{"compound": "titanium molybdenum selenide TiMoSe4", "space_group": "No. 187", "system": "point defect Bi_Mo, site fraction 1/4", "method": "PBE+D3(BJ)", "lattice constant a [Å]": 3.474, "cell length c [Å]": 12.27, "avg. dopant–NN distance (6 neighbors) [Å]": 2.786, "change in average atomic volume [%]": 5.391}
{"compound": "lead strontium niobium oxide PbSrNb2O6", "space_group": "No. 121", "method": "DFT (PBE)", "lattice constant a [Å]": 5.743, "cell length c [Å]": 8.169, "mass per unit volume [g/cm3]": 7.109, "nearest-neighbor distance averaged over all atoms [Å]": 2.180, "minimum atomic pair distance r_min [Å]": 2.041}
{"compound": "MnP-type tungsten phosphide", "space_group": "No. 62", "experiment": "a = 5.722, b = 3.243, c = 6.211 Å (MnP-type orthorhombic, 300 K, Pnma setting, powder X-ray diffraction, on the paper's own axes), density = 12.06 g/cm³ (MnP type, direct density measurement)", "method": "DFT (PBEsol)", "lattice constant a [Å]": 5.691, "b lattice parameter [Å]": 3.226, "cell length c [Å]": 6.220, "mass per unit volume [g/cm3]": 12.50, "nearest-neighbor distance averaged over all atoms [Å]": 2.457, "minimum atomic pair distance r_min [Å]": 2.457}
{"compound": "Zn5S2Se2Te", "space_group": "No. 119", "method": "DFT (r2SCAN)", "lattice constant a [Å]": 4.008, "cell length c [Å]": 27.98}
{"compound": "fluorite-type CuAl2", "experiment": "CuAl2 (C16, I4/mcm): density = 4.357 g/cm³", "method": "DFT (r2SCAN)", "lattice constant a [Å]": 5.733, "mass per unit volume [g/cm3]": 4.143, "nearest-neighbor distance averaged over all atoms [Å]": 2.482, "minimum atomic pair distance r_min [Å]": 2.482}
{"compound": "intermetallic ThAu", "space_group": "No. 63", "system": "at a (001) biaxial strain of +1.5%", "method": "DFT (PBEsol)", "lattice constant a [Å]": 3.839, "b lattice parameter [Å]": 11.88, "cell length c [Å]": 4.454}
{"compound": "alpha-PbO2-type germanium dioxide", "system": "point defect N_O, site fraction 1/16", "method": "DFT (r2SCAN)", "lattice constant a [Å]": 4.315, "b lattice parameter [Å]": 5.360, "cell length c [Å]": 4.802, "avg. dopant–NN distance (3 neighbors) [Å]": 1.919, "change in average atomic volume [%]": 0.920}
{"compound": "Al2NP", "space_group": "No. 160", "method": "DFT (PBE)", "lattice constant a [Å]": 3.483, "cell length c [Å]": 17.48, "mass per unit volume [g/cm3]": 2.684, "nearest-neighbor distance averaged over all atoms [Å]": 2.041, "minimum atomic pair distance r_min [Å]": 1.913}
{"compound": "wurtzite CdS", "space_group": "P63mc", "experiment": "a = 4.136, c = 6.713 Å (hexagonal), density = 4.9 g/cm³", "method": "DFT (PBE)", "lattice constant a [Å]": 4.203, "cell length c [Å]": 6.840, "mass per unit volume [g/cm3]": 4.584, "nearest-neighbor distance averaged over all atoms [Å]": 2.570, "minimum atomic pair distance r_min [Å]": 2.570}
{"compound": "intermetallic Li2MgTl", "space_group": "No. 225", "system": "point defect Zn_Tl, 6.25% Zn doping", "method": "DFT (PBEsol)", "lattice constant a [Å]": 6.649, "avg. dopant–NN distance (8 neighbors) [Å]": 2.831, "change in average atomic volume [%]": -0.828}
{"compound": "TiHfGe2Si2", "space_group": "No. 5", "method": "DFT (PBE)", "lattice constant a [Å]": 5.049, "b lattice parameter [Å]": 8.645, "cell length c [Å]": 5.109, "mass per unit volume [g/cm3]": 7.324, "nearest-neighbor distance averaged over all atoms [Å]": 2.643, "conventional-cell β [degrees]": 119.5}
{"compound": "antiperovskite AlLa3C", "system": "point defect Sn_Al, site fraction 1/8", "method": "DFT (PBEsol)", "lattice constant a [Å]": 5.134, "avg. dopant–NN distance (12 neighbors) [Å]": 3.647, "change in average atomic volume [%]": 0.149}
{"compound": "1T-SnSSe", "method": "PBE+D3(BJ)", "lattice constant a [Å]": 3.754, "cell length c [Å]": 5.905}
{"compound": "hexagonal-diamond germanium", "space_group": "No. 194", "experiment": "Ge (P63/mmc): a = 3.986, c = 6.577 Å (nanostructure, synchrotron X-ray diffraction)", "method": "DFT (PBEsol)", "lattice constant a [Å]": 3.999, "cell length c [Å]": 6.593}
{"compound": "GeSi3", "space_group": "No. 12", "method": "DFT (r2SCAN)", "lattice constant a [Å]": 12.88, "b lattice parameter [Å]": 3.885, "cell length c [Å]": 6.723, "mass per unit volume [g/cm3]": 3.146, "nearest-neighbor distance averaged over all atoms [Å]": 2.362, "conventional-cell β [degrees]": 100.0}
{"compound": "TaNbO5", "space_group": "P21/m", "system": "P substituting for O (next to 1 Nb and 1 Ta), 1 in 20", "method": "DFT (PBE)", "lattice constant a [Å]": 3.944, "b lattice parameter [Å]": 3.836, "cell length c [Å]": 13.66, "avg. dopant–NN distance (2 neighbors) [Å]": 2.370, "change in average atomic volume [%]": 3.797}